Calculated properties

With DFT (r2SCAN), we obtain for hexagonal Ti$_4$ZnGaN$_2$ in P$\bar{6}$m2 (periodic 1/1 multilayer) an electronic density of states near the Fermi level (within about 0.4 eV) of 0.424 states/eV per atom.
With PET-OMAD-S (machine-learned potential), we obtain for PtSiGe in P4/nmm (1 + 1 superlattice) a modulus of rigidity (Hill average) of 17.01 GPa, a Young's modulus (Voigt–Reuss–Hill average) of 48.90 GPa, a Poisson's ratio from the Hill-averaged bulk and shear moduli of 0.438, a polycrystalline P-wave velocity of 3.984 km s⁻¹, a polycrystalline transverse sound velocity of 1.327 km s⁻¹ and a θ$_D$^el of 175.0 K.
With DFT (r2SCAN), we obtain for orthorhombic Pd$_3$Cu$_2$Sb in Cmmm a calculated bandgap energy of 0.00 eV.
Calculations on orthorhombic KO in Cmce with hybrid DFT (HSE06) yield a median optical excitation energy of 11.66 eV.
With SCAN+rVV10, we obtain for wolframite-type MnMoO$_4$ (remark: not the ground state) a total magnetic moment per atom of 0.83 μB/atom.
Calculations on MoO2 in R3m with rev-vdW-DF2 yield a formation energy per atom of -2.08 eV atom⁻¹. Experiment gives MoO2 (P21/c) a formation enthalpy of -588.9 kJ/mol (298 K).
With hybrid DFT (HSE06), we obtain for tetragonal Fe$_3$AlGe$_2$ in P4/mmm an electronic density of states near the Fermi level (within about 0.4 eV) of 0.230 states/eV per atom.
Calculations on tetragonal MnCu$_4$ZnInGa in P4/mmm (periodic 1/1 multilayer) with DFT (PBEsol) yield a calculated density of 8.668 g/cm^3, a mean nearest-neighbor separation of 2.582 Å, a cell parameter a of 3.989 Å, a c lattice constant of 6.732 Å, a mean Ga–neighbor distance (12 nearest neighbors) of 2.642 Å and a mean In–neighbor distance (12 nearest neighbors) of 2.719 Å.
With LDA (VWN), we obtain for Sc2Ni8ZnAu in P-4m2 (1 + 1 superlattice) an electronic density of states near the Fermi level (within about 0.4 eV) of 0.914 states/eV per atom.
With hybrid DFT (HSE06), we obtain for tetragonal Cu$_3$AsSe$_2$S$_2$ in P$\bar{4}$2m (periodic 2/2 multilayer) (remark: doubtful: it includes the strain energy of another functional's geometry) a formation energy per atom of -0.22 eV atom⁻¹.
Calculations on trigonal Sr$_2$MnZnO$_2$S$_2$ in P3m1 with DFT (PBEsol) (remark: doubtful: the result may have an error that comes from the set-up or the analysis) yield an E$_{onset}$ (α = 10 μm⁻¹) of 3.046 eV.
With hybrid DFT (HSE06), we obtain for monoclinic KInSb in C2/m a directional harmonic mean hole mass ⟨1/m$_h$*⟩⁻¹ of 0.493 m_e.
With DD-RSH-CAM, we obtain for tetragonal zircon BiVO$_4$ in I4$_1$/amd a calculated bandgap energy of 4.73 eV.
Calculations on monoclinic La$_2$S$_3$ in P2$_1$/m with QSGW yield an E$_{onset}$ (α = 10 μm⁻¹) of 3.737 eV, a R(589 nm) of 20.97 %, a RI at 589 nm of 2.690, an optical extinction coefficient at a wavelength of 589 nm of 0.000, a RI at 193 nm of 2.675 and an optical extinction coefficient at a wavelength of 193 nm of 1.664. When La2S3 (phase not stated) is measured, the refractive index is 2.85 (at 589 nm, only one index listed).
Calculations on AuO in C2/m with RPA@r²SCAN yield a formation energy per atom of 0.05 eV atom⁻¹.
Calculations on Y2TaNbO8 in P2/c (2 + 2 superlattice) with DFT-LDA (remark: doubtful: it includes the strain energy of another functional's geometry) yield a formation energy per atom of -3.70 eV atom⁻¹.
With PET-OMAD-S (machine-learned potential), we obtain for AlB2-type TaB$_2$ a modulus of rigidity (Hill average) of 181.9 GPa, a Young's modulus (Voigt–Reuss–Hill average) of 445.1 GPa, an elastic constant C$_{11}$ of 521.5 GPa, an elastic constant C$_{12}$ of 123.1 GPa, an elastic constant C$_{13}$ of 190.3 GPa and an elastic constant C$_{33}$ of 372.6 GPa. Measurements on it find a shear modulus of 228 GPa (powder) and a Young's modulus of 551 GPa (powder).
With PBEsol+D3(BJ), we obtain for trigonal Ba$_2$H$_2$O$_2$BrCl in P3m1 (periodic 1/1 multilayer) (remark: doubtful) a directional harmonic mean hole mass ⟨1/m$_h$*⟩⁻¹ of 4.272 m_e.
With hybrid DFT (HSE06), we obtain for hexagonal Ag$_2$CuNiIn$_4$ in P$\bar{6}$m2 (periodic 1/1 multilayer) a V/N of 19.1 Å³/atom.
Calculations on orthorhombic K$_2$Ga$_2$O$_2$TeS in Pmm2 (periodic 1/1 multilayer) with SevenNet-0 (machine-learned potential) yield a formation energy per atom of -1.16 eV atom⁻¹.
Calculations on monoclinic TaNbSe$_2$S$_2$ in Cm (periodic 1/1 multilayer) with HSE06+D3(BJ) yield a formation energy per atom of -1.07 eV atom⁻¹.
With r²SCAN+rVV10, we obtain for tetragonal YNi$_2$SiGe in P4/nmm (periodic 1/1 multilayer) a V/N of 15.0 Å³/atom.
With DFT (PBEsol), we obtain for trigonal Ti$_4$SnSb in P$\bar{3}$m1 (periodic 2/2 multilayer) an electronic density of states near the Fermi level (within about 0.4 eV) of 1.039 states/eV per atom.
With PET-OMat-S (machine-learned potential), we obtain for orthorhombic Pt$_{10}$SnPb in Pmma (periodic 2/2 multilayer) a bulk modulus B$_0$ of 195 GPa.